AlRuO3 in C2/m, no. 12 by r2SCAN -> formation energy -2.0 eV/atom
triniobium aluminide in P4/mmm, no. 123 by r2SCAN -> formation energy -0.2 eV/atom [observed: Nb3Al (Pm-3n): formation enthalpy = -77 kJ/mol, or -0.2 eV/atom (powder, 298 K, Knudsen effusion vapour pressure)]
LaAlSiS5 in C2/c, no. 15 by r²SCAN+rVV10 -> formation energy -1.5 eV/atom
AgV2O5 in P-1, no. 2 by r²SCAN+U -> formation energy -2.0 eV/atom